DFT-HSE06 run on SnGeSi₄ (Cm) finished: unit-cell edge length a = 13.24 Å, b lattice parameter = 3.996 Å, unit-cell edge length c = 5.670 Å, density = 3.719 g/cm^3, average nearest-neighbor distance = 2.395 Å, average distance between Sn and its 4 nearest neighbours = 2.585 Å
DFT-r2SCAN run on ScGaAlN₃ (P3m1), under biaxial strain of -1.5% in the (0001) plane finished: unit-cell edge length a = 2.981 Å, unit-cell edge length c = 7.384 Å, density = 5.367 g/cm^3, average nearest-neighbor distance = 2.091 Å, shortest Al–neighbor distance in the first coordination shell = 2.060 Å, d_max from Al to its first coordination shell = 2.061 Å
DFT-r2SCAN run on ScPd4AlGa2 (P4/mmm) (remark: doubtful: the k-mesh, or the interpolation on it, may be too coarse) finished: unit-cell edge length a = 4.396 Å, unit-cell edge length c = 6.263 Å
DFT-r2SCAN run on InGaAlN₃ (P3m1), under biaxial strain of -2% in the (11-20) plane finished: unit-cell edge length a = 3.226 Å, unit-cell edge length c = 7.920 Å, density = 5.801 g/cm^3, average nearest-neighbor distance = 1.918 Å, shortest In–neighbor distance in the first coordination shell = 2.069 Å, d_max from In to its first coordination shell = 2.155 Å
r2SCAN+D3(BJ) run on 2H-WSe₂ (P6₃/mmc) finished: unit-cell edge length a = 3.299 Å, unit-cell edge length c = 13.07 Å, density = 9.209 g/cm^3, average nearest-neighbor distance = 2.530 Å, shortest Se–neighbor distance in the first coordination shell = 2.530 Å, d_max from Se to its first coordination shell = 2.530 Å; vs measured: a = 3.282, c = 12.96 Å (2H hexagonal, quoted from earlier work), density 9 g/cm³ (hexagonal)
DFT-r2SCAN run on Pt₂P₃N (P2₁) finished: unit-cell edge length a = 5.525 Å, b lattice parameter = 5.537 Å, unit-cell edge length c = 5.570 Å, density = 9.688 g/cm^3, average nearest-neighbor distance = 2.043 Å, interaxial angle β in the conventional cell = 90.44 °
DFT-HSE06 run on InNbF6 (Fm-3m) finished: unit-cell edge length a = 9.421 Å, density = 2.555 g/cm^3, average nearest-neighbor distance = 2.012 Å
DFT-r2SCAN run on Na₂AsH (I4mm) finished: unit-cell edge length a = 5.125 Å, unit-cell edge length c = 6.561 Å, density = 2.350 g/cm^3, average nearest-neighbor distance = 2.053 Å
DFT-r2SCAN run on YScPt₄Al₂ (P-6m2) finished: unit-cell edge length a = 4.274 Å, unit-cell edge length c = 9.005 Å, density = 11.29 g/cm^3, average nearest-neighbor distance = 2.657 Å
r2SCAN+rVV10 run on Au2Tl2I3Br5 (P1), +1.5% biaxial strain in the (001) plane finished: unit-cell edge length a = 7.966 Å, b lattice parameter = 8.025 Å, unit-cell edge length c = 8.442 Å, density = 6.199 g/cm^3, average nearest-neighbor distance = 2.659 Å, shortest Tl–neighbor distance in the first coordination shell = 3.366 Å
DFT-r2SCAN run on Al3P2Sb (P3m1), -0.8% uniaxial strain along [11-20] finished: unit-cell edge length a = 4.028 Å, unit-cell edge length c = 9.937 Å, density = 3.164 g/cm^3, average nearest-neighbor distance = 2.412 Å, shortest Sb–neighbor distance in the first coordination shell = 2.565 Å, d_max from Sb to its first coordination shell = 2.654 Å
DFT-r2SCAN run on InAu2Sb (Pm), -1.5% uniaxial strain along [010] finished: unit-cell edge length a = 4.204 Å, b lattice parameter = 3.869 Å, unit-cell edge length c = 5.577 Å, density = 11.86 g/cm^3, average nearest-neighbor distance = 2.801 Å, shortest Sb–neighbor distance in the first coordination shell = 2.805 Å
DFT-HSE06 run on Ga₄AlPAs₄ (R3m) finished: unit-cell edge length a = 3.989 Å, unit-cell edge length c = 48.83 Å, density = 4.713 g/cm^3, average nearest-neighbor distance = 2.430 Å, shortest Ga–neighbor distance in the first coordination shell = 2.420 Å, d_max from Ga to its first coordination shell = 2.461 Å
DFT-r2SCAN run on CdGa₄Bi₄Te (R3m) finished: unit-cell edge length a = 4.516 Å, unit-cell edge length c = 55.53 Å, density = 6.881 g/cm^3, average nearest-neighbor distance = 2.747 Å
DFT-r2SCAN run on TiZnGa (P-6m2) finished: unit-cell edge length a = 4.200 Å, unit-cell edge length c = 2.956 Å, density = 6.728 g/cm^3, average nearest-neighbor distance = 2.563 Å
DFT-HSE06 run on Mg₂Cd₅S₇ (R3m) finished: unit-cell edge length a = 4.119 Å, unit-cell edge length c = 70.55 Å, density = 4.013 g/cm^3, average nearest-neighbor distance = 2.505 Å
DFT-r2SCAN run on Mo₃WO₁₂ (P1), under biaxial strain of +1.5% in the (001) plane finished: unit-cell edge length a = 5.220 Å, b lattice parameter = 5.355 Å, unit-cell edge length c = 7.695 Å, density = 5.123 g/cm^3, average nearest-neighbor distance = 1.759 Å, perpendicular strain ε⊥ along the (001) normal = -1.218 %
DFT-PBEsol run on In₃AlNP₃ (Cm) finished: unit-cell edge length a = 13.12 Å, b lattice parameter = 3.842 Å, unit-cell edge length c = 6.783 Å, density = 4.738 g/cm^3, average nearest-neighbor distance = 2.299 Å, interaxial angle β in the conventional cell = 101.2 °
DFT-r2SCAN run on GeGa2O4 (Ama2) finished: unit-cell edge length a = 8.285 Å, b lattice parameter = 9.780 Å, unit-cell edge length c = 5.077 Å, density = 4.457 g/cm^3, average nearest-neighbor distance = 1.835 Å, average distance between Ga and its 4 nearest neighbours = 1.845 Å
DFT-r2SCAN run on BaMoF6 (R-3m) finished: unit-cell edge length a = 7.516 Å, unit-cell edge length c = 7.329 Å, density = 4.825 g/cm^3, average nearest-neighbor distance = 2.060 Å
DFT-r2SCAN run on NaBeP (P6₃/mmc) finished: unit-cell edge length a = 3.678 Å, unit-cell edge length c = 8.736 Å, density = 2.043 g/cm^3, average nearest-neighbor distance = 2.431 Å, average distance between P and its 3 nearest neighbours = 2.123 Å
DFT-PBEsol run on LaAuZn₂In (F222) (remark: doubtful: the k-mesh, or the interpolation on it, may be too coarse) finished: unit-cell edge length a = 6.131 Å, b lattice parameter = 6.152 Å
DFT-r2SCAN run on SrAg₂GaGe (I4mm) finished: unit-cell edge length a = 4.533 Å, unit-cell edge length c = 10.52 Å, density = 6.850 g/cm^3, average nearest-neighbor distance = 2.740 Å
DFT-r2SCAN run on Ti₃Te (Pm-3n) finished: unit-cell edge length a = 5.181 Å, density = 6.478 g/cm^3, average nearest-neighbor distance = 2.667 Å, closest interatomic contact involving titanium = 2.590 Å
DFT-r2SCAN run on CaGa₂S₄ (Cccm) finished: unit-cell edge length a = 6.011 Å, b lattice parameter = 10.15 Å, unit-cell edge length c = 10.18 Å, density = 3.291 g/cm^3, average nearest-neighbor distance = 2.376 Å, average distance between S and its 2 nearest neighbours = 2.291 Å
DFT-r2SCAN run on Sr₂Ag₂AsPO₈ (Amm2), +1% uniaxial strain parallel to [010] finished: unit-cell edge length a = 7.142 Å, b lattice parameter = 6.043 Å, unit-cell edge length c = 9.533 Å, density = 5.044 g/cm^3, average nearest-neighbor distance = 1.841 Å, shortest Ag–neighbor distance in the first coordination shell = 2.286 Å
DFT-r2SCAN run on SnSi7 (P-4m2), +2.4% biaxial strain in the (001) plane finished: unit-cell edge length a = 4.034 Å, unit-cell edge length c = 10.98 Å, density = 2.929 g/cm^3, average nearest-neighbor distance = 2.420 Å, shortest Si–neighbor distance in the first coordination shell = 2.396 Å, d_max from Si to its first coordination shell = 2.561 Å
DFT-HSE06 run on MgBi4O8 (P-1) finished: unit-cell edge length a = 6.275 Å, b lattice parameter = 6.246 Å, unit-cell edge length c = 6.481 Å, density = 8.269 g/cm^3, average nearest-neighbor distance = 2.135 Å, shortest O–neighbor distance in the first coordination shell = 2.074 Å
DFT-HSE06 run on CaAg₂GeS₄ (I222), +1.5% uniaxial strain parallel to [100] finished: unit-cell edge length a = 6.918 Å, b lattice parameter = 7.143 Å, unit-cell edge length c = 7.210 Å, density = 4.257 g/cm^3, average nearest-neighbor distance = 2.379 Å, shortest Ca–neighbor distance in the first coordination shell = 2.888 Å
DFT-r2SCAN run on HfCuSn (P6₃mc), -1% uniaxial strain parallel to [1-100] finished: unit-cell edge length a = 4.416 Å, unit-cell edge length c = 6.452 Å, density = 10.92 g/cm^3, average nearest-neighbor distance = 2.660 Å, shortest Sn–neighbor distance in the first coordination shell = 2.590 Å, d_max from Sn to its first coordination shell = 3.052 Å; vs measured: unstrained HfCuSn (P63mc): a = 4.437, c = 6.387 Å (polycrystal, powder X-ray diffraction)
DFT-PBEsol run on Ta₂AlC MAX phase finished: unit-cell edge length a = 3.067 Å, unit-cell edge length c = 13.86 Å, density = 11.80 g/cm^3, average nearest-neighbor distance = 2.334 Å; vs measured: a = 3.07, c = 13.8 Å (MAX phase), density 11.46 g/cm³
DFT-r2SCAN run on Li3H3I2ClBr3 (Cm) finished: unit-cell edge length a = 7.278 Å, b lattice parameter = 12.76 Å, unit-cell edge length c = 7.560 Å, density = 2.954 g/cm^3, average nearest-neighbor distance = 2.000 Å, interaxial angle β in the conventional cell = 117.7 °